Simulation summary

infinite-layer LaNiO₂ by PBEsol -> isotropic shear modulus 73.4 GPa, isotropic Young's modulus 192 GPa, isotropic Poisson's ratio 0.307, elastic constant C11 324 GPa, elastic constant C12 133 GPa, elastic constant C13 85.5 GPa
ZrSi2 [Cmcm] by vdW-DF2 -> formation energy -0.34 eV per atom [observed: formation enthalpy -159.4 kJ/mol (orthorhombic, 298 K)]
monoclinic LaO₄V by LDA (remark: without LO-TO splitting) -> highest zone-center phonon frequency 902 cm⁻¹ [observed: highest zone-centre phonon 882 cm⁻¹ (single crystal, polarized Raman)]
pyrophanite (MnTiO3) [R-3] by PBE -> volume 10.9 Å³ per atom [observed: volume 10.89 Å³/atom (diffraction)]
Mg2GeSe4 [Pnma], on the r2SCAN structure by LC-ωPBE -> computed band gap 7.09 eV [observed: band gap 2.02 eV (orthorhombic, single crystal)]
BiTe₂Tl [R3̄m] by B3LYP -> computed band gap 1.29 eV
H₃LiO₆Se₂ [Pc] by PBE0 -> formation energy -1.05 eV per atom [observed: formation enthalpy -1371.7 kJ/mol (single crystal, 298.15 K, solution calorimetry)]
zircon LuO₄V by PBE0 -> formation energy -3.12 eV per atom
AuCdCsS₂ [Cmme], on the r2SCAN+rVV10 structure by G0W0 from PBE -> computed band gap 3.46 eV [observed: AuCdCsS2 (phase not stated): band gap 3.0 eV]
gamma-O₃W by r2SCAN+rVV10 -> cohesive energy 6.57 eV per atom [observed: cohesive energy 2439.8 kJ/mol (standard enthalpy of atomisation at 298 K)]
NaCl-type BrLi by vdW-DF2 -> bulk modulus 26 GPa [observed: bulk modulus 24.1 GPa (ultrasonic)]
chalcopyrite CuInSe2 [I-42d] by r2SCAN+D3 -> volume 24.2 Å³ per atom [observed: volume 24.30 Å³/atom (293 K, diffraction)]
tetragonal BW by optB86b-vdW -> lattice constant a 3.136 Å, lattice constant c 16.931 Å [observed: a = 3.115, c = 16.93 Å (α, MoB type)]
FeLuO₃ orthoferrite by BEEF-vdW -> lattice constant a 5.620 Å, lattice constant b 7.690 Å, lattice constant c 5.253 Å [observed: a = 5.547, b = 7.565, c = 5.213 Å (diffraction, on the paper's own axes)]
Nd₂O₇Zr₂ [Fd3̄m] by LDA (remark: the highest of several) -> LO phonon at Γ 672 cm⁻¹
thio-LISICON GeLi₄S₄, on the r2SCAN structure by B3LYP -> computed least direct gap 4.06 eV [observed: band gap 4.13 eV (orthorhombic)]